{"compound": "Cu4NaSe3", "space_group": "P4/mmm", "method": "DFT-PBEsol", "remark": "without LO-TO splitting", "maximum zone-center phonon frequency (no LO-TO splitting) [cm^-1]": 204}
{"compound": "t-hafnium oxide", "system": "+2.25% (001) biaxial strain", "measured": "unstrained HfO2 (P21/c): highest zone-centre phonon 773 cm⁻¹ (Raman scattering)", "method": "DFT-PBE", "remark": "without LO-TO splitting", "maximum zone-center phonon frequency (no LO-TO splitting) [cm^-1]": 619}
{"compound": "Na4CTe6O", "space_group": "P-62m", "method": "SevenNet-0 (machine-learned potential)", "remark": "doubtful: it relaxed to a cell whose proportions differ from the given one's by over 8%; without LO-TO splitting", "maximum zone-center phonon frequency (no LO-TO splitting) [cm^-1]": 628}
{"compound": "Ru3Rh", "space_group": "Pm-3m", "system": "+2% biaxial strain in the (110) plane", "method": "PET-MAD-S 1.6 (machine-learned potential)", "remark": "without LO-TO splitting", "maximum zone-center phonon frequency (no LO-TO splitting) [cm^-1]": 190}
{"compound": "AlBP2", "space_group": "P-4m2", "method": "DFT-PBE", "remark": "without LO-TO splitting", "maximum zone-center phonon frequency (no LO-TO splitting) [cm^-1]": 656}
{"compound": "AsBe2K2Sb", "space_group": "P-6m2", "method": "PET-OMAD-S (machine-learned potential)", "remark": "without LO-TO splitting", "maximum zone-center phonon frequency (no LO-TO splitting) [cm^-1]": 565}
{"compound": "GeSi3", "space_group": "C2", "measured": "Si0.75Ge0.25 (diamond-type random alloy, Fd-3m): highest zone-centre phonon 502 cm⁻¹ (film, 300 K, Raman scattering)", "method": "GFN1-xTB (tight binding)", "remark": "without LO-TO splitting", "maximum zone-center phonon frequency (no LO-TO splitting) [cm^-1]": 468}
{"compound": "w-boron nitride", "system": "+3% [0001] uniaxial strain", "measured": "unstrained BN (hexagonal, AA' stacking, P63/mmc): highest zone-centre phonon 1366 cm⁻¹ (Raman spectroscopy)", "method": "DFT-r2SCAN", "remark": "without LO-TO splitting", "maximum zone-center phonon frequency (no LO-TO splitting) [cm^-1]": 1123}
{"compound": "AlGaP2", "space_group": "P-4m2", "method": "PBE+D4", "remark": "without LO-TO splitting", "maximum zone-center phonon frequency (no LO-TO splitting) [cm^-1]": 457}
{"compound": "GeS", "system": "sheet, +2.4% uniaxial strain in its plane, at right angles to a shortest lattice vector", "method": "DFT (LDA)", "remark": "without LO-TO splitting", "maximum zone-center phonon frequency (no LO-TO splitting) [cm^-1]": 333}
{"compound": "As2Ga2Mg", "space_group": "R-3m", "method": "PET-MAD-S 1.6 (machine-learned potential)", "remark": "without LO-TO splitting", "maximum zone-center phonon frequency (no LO-TO splitting) [cm^-1]": 279}
{"compound": "InNbO2S2", "space_group": "P21", "method": "DFT-PBEsol", "remark": "without LO-TO splitting", "maximum zone-center phonon frequency (no LO-TO splitting) [cm^-1]": 712}